First-principles data

Compound; Space group; System; Method; Result; experiment
triclinic Cd5MgSi6P12; P1; -; HSEsol; "bandgap calculated with spin–orbit coupling (SOC) 2.29 eV; ρ 3.75 g/cc; energy relative to competing phases 2 meV/atom"; -
trigonal SnGe5O12; P-31m; -; HSE06 hybrid DFT; bandgap calculated with spin–orbit coupling (SOC) 3.32 eV; -
Li5Nb5WO18; P3; -; r²SCANh; "bandgap calculated with spin–orbit coupling (SOC) 4.10 eV; ρ 5.15 g/cc; energy relative to competing phases 15 meV/atom"; -
tetragonal Mg7Ge2Bi2; P-4m2; -; HSE06 hybrid DFT; "bandgap calculated with spin–orbit coupling (SOC) 0.43 eV; energy relative to competing phases 15 meV/atom"; -
tetragonal Ti3HfPb4O12; I4mm; -; HSE06 hybrid DFT; "bandgap calculated with spin–orbit coupling (SOC) 3.25 eV; ρ 8.20 g/cc; energy relative to competing phases 23 meV/atom"; -
orthorhombic Ti4AgLaBa2O12; Amm2; -; r²SCANh; "bandgap calculated with spin–orbit coupling (SOC) 2.99 eV; ρ 6.12 g/cc; energy relative to competing phases 31 meV/atom"; -
Rb2Tl2HgMn5Te8; Pba2; -; HSE06 hybrid DFT; bandgap calculated with spin–orbit coupling (SOC) 1.60 eV; -
Ca4ZrTi3Si4O20; P-1; -; PBE0; "bandgap calculated with spin–orbit coupling (SOC) 5.66 eV; energy relative to competing phases 8 meV/atom"; -
Ba3SrZr4O12; Cmcm; -; HSE06 hybrid DFT; bandgap calculated with spin–orbit coupling (SOC) 4.83 eV; -
tetragonal chalcocite (Cu2S); -; temperature: 600, carriers: holes, doping: 19; r²SCAN's bands with HSE06's correction to the gap (with spin-orbit coupling); bandgap calculated with spin–orbit coupling (SOC) 1.45 eV; Cu2S (chalcocite, orthorhombic): band gap = 1.2 eV (direct)
rhombohedral Ta7ZrHgAg7O24; R3; -; r²SCANh; "bandgap calculated with spin–orbit coupling (SOC) 2.96 eV; ρ 9.19 g/cc; energy relative to competing phases 20 meV/atom"; -
tetragonal Ga2MgGeN4; I-42m; temperature: 300, bands: hse06, carriers: holes, doping: 19; derived from HSE06 and from r²SCAN's bands fitted to HSE06's (with spin-orbit coupling); bandgap calculated with spin–orbit coupling (SOC) 3.43 eV; -
monoclinic PdS2; C2/c; temperature: 600, carriers: electrons, doping: 19; r²SCAN's bands with HSE06's correction to the gap (with spin-orbit coupling); bandgap calculated with spin–orbit coupling (SOC) 1.09 eV; PdS2 (Pbca): band gap = 0.7 eV
tetragonal Zn3CdSi4As8; P-4; -; r²SCANh; "bandgap calculated with spin–orbit coupling (SOC) 1.81 eV; ρ 4.82 g/cc; energy relative to competing phases 10 meV/atom"; -
cubic In4Na16GeTe12; I23; gap: HSE06, wavelength: 248, thickness: 500; HSE06 (with r²SCAN's spin-orbit coupling added); "bandgap calculated with spin–orbit coupling (SOC) 1.66 eV; computed difference between the minimum direct and fundamental band gaps including spin–orbit coupling 0.00 eV"; -
BaSr7Ac8Ga8Ti8O48; F-43m; -; PBE0; "bandgap calculated with spin–orbit coupling (SOC) 5.61 eV; ρ 7.37 g/cc; energy relative to competing phases 10 meV/atom"; -
triclinic Al2Zn5Mg2O14H14Br4Cl2F4; P-1; gap: HSE06, wavelength: 589, thickness: 500; HSE06 (with r²SCAN's spin-orbit coupling added); "bandgap calculated with spin–orbit coupling (SOC) 2.95 eV; computed difference between the minimum direct and fundamental band gaps including spin–orbit coupling 0.09 eV"; -
rosiaite-type CaSb2O6; -; temperature: 300, carriers: electrons, doping: 19; r²SCAN's bands with HSE06's correction to the gap (with spin-orbit coupling); bandgap calculated with spin–orbit coupling (SOC) 4.75 eV; band gap = 3.6 eV (layered structure)
rhombohedral Ga2ZnGeO6; R3; temperature: 300, bands: hse06, carriers: electrons, doping: 19; derived from HSE06 and from r²SCAN's bands fitted to HSE06's (with spin-orbit coupling); bandgap calculated with spin–orbit coupling (SOC) 4.12 eV; -
LiMg6Ga2AlTe9; C222; -; HSE06 hybrid DFT; bandgap calculated with spin–orbit coupling (SOC) 1.03 eV; -
hexagonal BN; P63/mmc; temperature: 300, bands: hse06, carriers: holes, doping: 19; derived from HSE06 and from r²SCAN's bands fitted to HSE06's (with spin-orbit coupling); bandgap calculated with spin–orbit coupling (SOC) 5.62 eV; band gap = 6.08 eV (hexagonal layered, two-photon excitation spectroscopy)
tetragonal ZnH2; P42/mnm; temperature: 300, bands: hse06, carriers: electrons, doping: 19; derived from HSE06 and from r²SCAN's bands fitted to HSE06's (with spin-orbit coupling); bandgap calculated with spin–orbit coupling (SOC) 2.18 eV; -
trigonal Mo3AlGa3Mn2BeMgO16; P3m1; -; HSE06 hybrid DFT; "bandgap calculated with spin–orbit coupling (SOC) 2.34 eV; ρ 5.43 g/cc; energy relative to competing phases 35 meV/atom"; -
triclinic N2H8K10LiZn6RhF28; P1; -; HSE06 hybrid DFT; bandgap calculated with spin–orbit coupling (SOC) 4.44 eV; -